| compound | space group | case | theory | remark | result | lab value |
|---|---|---|---|---|---|---|
| Ti2AlO | P63/mmc | - | PBEsol | - | B0 165 GPa | - |
| Zn4SSe3 | I-42m | - | r2SCAN+D3(BJ)-ATM | - | ⟨ε∞⟩ 6.158; zero-frequency electronic refractive index (directional average) 2.482; signed birefringence (nε − nω) 0.001 | - |
| ordered PbSi₀.₂₅Ge₀.₇₅ | P3m1 | biaxially strained by -2.25% in the (10-10) plane | PBEsol | without LO-TO splitting | ω_max(Γ) 336 cm⁻¹ | - |
| Ge1 Sc2 | P-3m1 | - | RPA@r2SCAN | - | formation energy per atom -0.26 eV/atom | - |
| Cu1 Ru1 V1 Zn1 | F-43m | - | MACE-MPA-0 (machine-learned potential) | - | minimum optical phonon frequency ω_min at the Γ point (imaginary modes negative) 154.3 cm⁻¹ | - |
| Cu3 Sc4 | R-3m | - | PBEsol | - | C33 118.4 GPa; C44 34.54 GPa; VRH Poisson's ratio 0.336; vL (polycrystal) 4.945 km s⁻¹; transverse sound velocity vt of the polycrystalline aggregate 2.460 km s⁻¹; Debye temperature derived from elastic moduli 312.2 K | - |
| S3 Se1 Si1 Zn2 | P1 | - | r2SCAN | doubtful | harmonic average of the effective mass of holes over crystal directions 0.713 mₑ | - |
| MgCdZn2Te2S2 | P2 | - | PET-OMAD-S (machine-learned potential) | - | transverse sound velocity vt of the polycrystalline aggregate 2.026 km s⁻¹; Debye temperature derived from elastic moduli 229.2 K | - |
| α-B | R-3m | - | TPSS | - | calculated bandgap energy 1.57 eV | B (β-rhombohedral, R-3m): band gap = 1.5 eV (approximate) |
| Pt2AgS3 | P-3m1 | - | PBEsol | - | Hill-averaged shear modulus GH 25.15 GPa; isotropic Young's modulus in the Voigt–Reuss–Hill (VRH) scheme 67.95 GPa; C11 143.3 GPa; C12 62.96 GPa; C13 54.21 GPa; C33 84.19 GPa | - |
| Cd3 Nb1 | Pm-3m | - | PBEsol | - | volume 19.0 Å^3/atom | volume = 18.72 Å³/atom (diffraction) |
| B1 SrO | - | biaxially strained by +2.4% in the (110) plane | r2SCAN | - | strain energy per atom 11.07 meV atom⁻¹; direction-averaged in-plane stress σip (positive for tension) 4.313 GPa | - |